Calculated properties

Compound  Symmetry  Case  Theory  Remark  Result  experiment
tetragonal Cd2SeS  No. 122  -  DFT (r2SCAN)  -  formation energy -0.79 eV per atom  -
MnFeGa2  I4/mmm  (111) surface  DFT (r2SCAN)  -  work function 4.31 eV  -
orthorhombic Al6Fe5  No. 71  -  DFT (r2SCAN)  -  formation energy -0.20 eV per atom  -
monoclinic La2SiP  No. 12  temperature: 300  Boltzmann equation in r2SCAN  without scattering by electrons; metallic, and in good metals electrons carry most of the heat; the lattice part leaves out scattering by electrons, so may be too high  directionally averaged lattice thermal conductivity κ_L at 300 K from the r2SCAN phonon BTE 6.16 W/m-K; lowest principal lattice thermal conductivity at 300 K from the phonon Boltzmann equation with r2SCAN force constants 4.62 W/m-K; ratio of maximum to minimum directional lattice thermal conductivity at 300 K from the Boltzmann transport equation with the r2SCAN functional 1.73  -
orthorhombic CrV12Si3 (013) surface  No. 47  -  DFT (r2SCAN)  -  surface formation energy 2.75 J m-2  -
Th3P4-type La3Se4  -  -  DFT (r2SCAN)  -  rigidity modulus 23 GPa; Young modulus 62 GPa  -
chalcopyrite AgGaSe2  I-42d  -  r2SCANh  -  magnetic moment per atom 0.00 μ_B/atom  -
hexagonal GaInZn2O5  No. 194  -  hybrid DFT (HSE06)  -  calculated smallest direct band-gap energy E_g,dir 3.07 eV; volumetric mass density 6.20 g/cm3; formation energy with respect to competing phases 13 meV atom⁻¹  band gap 3.16 eV (powder, diffuse reflectance)
hexagonal ZnTiHfN (0001) surface  No. 186  -  DFT (r2SCAN)  -  surface formation energy 1.81 J m-2  -
rhombohedral SnLiBr3  No. 161  -  DFT (r2SCAN)  -  bulk modulus B_0 12 GPa  -
Cu3SbSe4  I-42m  -  DFT (r2SCAN)  -  rigidity modulus 24 GPa; Young modulus 63 GPa  shear modulus 19 GPa (298 K), Young's modulus 53 GPa (298 K)
rhombohedral Bi10Se3  No. 166  -  r2SCAN+rVV10  -  volumetric mass density 9.05 g/cm3; formation energy with respect to competing phases 8 meV atom⁻¹; cohesive energy per atom 2.74 eV per atom; electronic density of states at the Fermi level N(E_F) 0.07 per eV per atom  -
tetragonal InZn4Ag5  No. 123  -  DFT (r2SCAN)  -  rigidity modulus 23 GPa; Young modulus 63 GPa  -
CeMg(PO4)2  I-4m2  -  r2SCAN+rVV10  -  volumetric mass density 4.28 g/cm3; formation energy with respect to competing phases -5 meV atom⁻¹; cohesive energy per atom 5.96 eV per atom  -
rhombohedral AlCdSbS  No. 160  -  r2SCAN+rVV10  -  volumetric mass density 4.51 g/cm3; formation energy with respect to competing phases 36 meV atom⁻¹; cohesive energy per atom 3.29 eV per atom  -
trigonal Mo2Mg4O9  No. 165  -  HSEsol  -  average volume per atom 10.2 Å3/atom  -
Hf3InC2  P63/mmc  -  DFT (r2SCAN)  -  average volume per atom 15.9 Å3/atom  -
tetragonal Al3GaFe4 (112) surface  No. 139  -  DFT (r2SCAN)  -  work function 4.47 eV  -
LuCu4In  P63mc  (20-23) surface  DFT (r2SCAN)  -  surface formation energy 1.65 J m-2  -
trigonal In2Bi2Se5  No. 156  -  hybrid DFT (HSE06)  -  calculated E_gap 0.80 eV  -
Ag2MgSiSe3S  Cm  -  strained cells' stresses (r2SCAN)  -  AMSET input longitudinal modulus 77 GPa  -
Hg2Zn2TeSe3  C2  -  r2SCAN+rVV10  -  lattice thermal conductivity κ_a at 300 K from r2SCAN BTE calculations 0.85 W/m-K; κ_lat,b (300 K, BTE, r2SCAN) 0.82 W/m-K; lattice thermal conductivity along [001] at 300 K obtained by solving the BTE with r2SCAN force constants 0.74 W/m-K; mean free path above which phonons carry half of the heat at 300 K (Boltzmann transport, r²SCAN) 12.1 nm; r2SCAN-BTE orientationally averaged lattice thermal conductivity at 300 K in the isotopically pure limit 0.81 W/m-K; four-phonon scattering rate of heat-carrying phonons normalized to their total rate at 300 K (Boltzmann equation, r2SCAN functional) 29.6 %  -
tetragonal Pd4SrP2  No. 136  -  linear response in r2SCAN  -  electron-phonon coupling constant 0.45  -
monoclinic Re2Ho2C3 (31-1) surface  No. 12  -  DFT (r2SCAN)  -  work function 3.55 eV  -
cubic BiDy  No. 225  -  DFT (r2SCAN)  -  second-largest principal plasma energy ħω_p as a fraction of the largest 1; planar-surface α_s 58 %; visible light transmission (VLT) at 10 nm film thickness 32 %; plasmonic FOM (−Re ε/Im ε) at 532 nm 0.00; power reflection coefficient at 532 nm 41 %; absolute reflectance anisotropy between polarizations at 532 nm 0 points  -
orthorhombic AlCa3As3  No. 62  temperature: 300  hybrid DFT (HSE06)  -  κ_L,c (300 K, BTE, HSE06) 1.45 W/m-K  -
zircon-type CrTmO4  -  element: Cr  PBEsol+U+V (U and V by linear response)  4f moments left out  largest atomic magnetic moment from PBEsol+U+V 0.85 μ_B  -
trigonal Cu2Pd4Li3  No. 164  -  DFT (r2SCAN)  -  average volume per atom 13.2 Å3/atom  -
triclinic Cu5O10P2  No. 2  -  r2SCAN+U  -  volumetric mass density 4.76 g/cm3; formation energy with respect to competing phases 10 meV atom⁻¹  -
cubic SnRh  No. 198  -  the Boltzmann equation for a metal (on r2SCAN's electron-phonon coupling, with PBEsol's spin-orbit correction)  -  electron mean free path at 300 K 11.3 nm; electron-phonon resistivity ρ_e-ph at T = 300 K 51.31 μΩ-cm; ρ(300 K) for 8 nm × 8 nm wire (r2SCAN, SOC-corrected where applicable) 112.8 μΩ-cm; electron transport relaxation time τ_tr at 300 K (Drude model, r2SCAN, incl. any SOC correction) 29.1 fs; r2SCAN electrical resistivity anisotropy ratio (max/min, including any SOC correction) 1.00; r2SCAN electron-phonon resistivity at 300 K in the lowest-resistivity direction, including any SOC correction 51.31 μΩ-cm  -
tetragonal CdCu2O4  No. 88  -  Boltzmann equation in the hybrid HSE06  -  coherence fraction κ_C/κ_L at 300 K (HSE06, BTE) 5.45 %; ratio of κ_L along the most conductive direction to that along the least conductive at 300 K (Boltzmann transport, HSE06) 1.48; lattice thermal conductivity along the least conductive direction at 300 K (BTE, HSE06) 6.08 W/m-K; average phonon linewidth-to-frequency ratio at 300 K from the Boltzmann transport equation with HSE06 1.58 %; orientation-averaged phonon thermal conductivity at 300 K calculated with the HSE06 hybrid functional 7 W/m-K  -
tetragonal Ga4ZnV5  No. 123  -  DFT (r2SCAN)  -  average volume per atom 14.2 Å3/atom  -